Task: estimate the PBEsol result for NiAg<sub>2</sub>Al<sub>5</sub> (space group Pmm2).
Answer: volume 15.2 Å³ per atom

Q: What does PET-MAD-S 1.6+D3(BJ) (machine-learned potential) give for Tl<sub>2</sub>Ga<sub>2</sub>Se<sub>3</sub>Te (space group P3m1) (uniaxially strained by -1.2% along [11-20])?
A: The volume is 28.4 Å³ per atom.

Q: What does MACE-MPA-0 (machine-learned potential) give for Pb<sub>2</sub>RuNbO<sub>6</sub> (space group I4/m)?
A: The volume is 13.3 Å³ per atom.

Experiment gives TiPd3 (Pm-3m) a volume of 13.94 Å³/atom (diffraction).
Task: estimate the EAM (force field) result for L12 TiPd<sub>3</sub>.
Answer: volume 15.7 Å³ per atom

Q: What does SevenNet-0 (machine-learned potential) give for RuIrCo (space group P3m1) (pressure: 12 GPa)?
A: The volume is 12.7 Å³ per atom.

Task: estimate the PW91 result for PtPdNi<sub>2</sub>Si<sub>4</sub> (space group Pm) (under biaxial strain of +2% in the (010) plane).
Answer: volume 14.0 Å³ per atom

Q: What does PET-MAD-S 1.6 (machine-learned potential) give for Na<sub>2</sub>FBr (space group Pmmn)?
A: The volume is 19.3 Å³ per atom.

Task: estimate the PBE result for Li<sub>2</sub>TaNbO<sub>6</sub> (space group R3) (under biaxial strain of -1% in the (0001) plane).
Answer: volume 10.7 Å³ per atom

Q: What does PBE give for CuPt-ordered InGaSb2 (space group R3m)?
A: The volume is 33.0 Å³ per atom.

Q: What does EAM (force field) give for Fe2CoPd (space group Pmmm)?
A: The volume is 12.5 Å³ per atom.

Q: What does PBE give for ZnCdSn<sub>2</sub>O<sub>6</sub> (space group R3)?
A: The volume is 12.7 Å³ per atom.

Q: What does LDA give for PtPd<sub>3</sub>Ni<sub>2</sub>Si<sub>3</sub> (space group Amm2) (uniaxially strained by +2% along [100])?
A: The volume is 12.8 Å³ per atom.

When NbIr (P4/mmm) is measured, the volume is 15.65 Å³/atom (diffraction).
Q: What does PBE give for NbIr (space group P4/mmm)?
A: The volume is 16.0 Å³ per atom.

Q: What does r2SCAN+SOC give for Sc3InN4 (space group Cmmm)?
A: The volume is 11.7 Å³ per atom.

In experiments on Rb2S (Fm-3m), the volume is 37.31 Å³/atom (diffraction).
Task: estimate the PBE result for anticotunnite Rb<sub>2</sub>S.
Answer: volume 37.3 Å³ per atom

Task: estimate the WC result for ScHfSi (space group P6<sub>3</sub>/mmc).
Answer: volume 18.1 Å³ per atom